DFT results

formula & symmetry & case & functional & result & experimental value \\
\hline
HfRe₂S₃Se₂Te & Cm, No. 8 & -2.4% (001) biaxial strain & LAK & direction-averaged hole mass m_h (harmonic mean) 1.535 m₀ & - \\
Fe₃Co₃Ni & Fmm2, No. 42 & - & PBEsol+DMFT & calculated band gap 0.0 eV & - \\
Cu₈In₂Sb & C2/m, No. 12 & - & DFT (LDA) & density of states within about 0.4 eV of the Fermi energy 0.252 states/eV per atom & - \\
dizirconium silicide & P6₃/mmc, No. 194 & - & OFR2 & volume per atom 19 Å^3/atom & Zr2Si (I4/mcm): volume 19.29 Å³/atom (diffraction) \\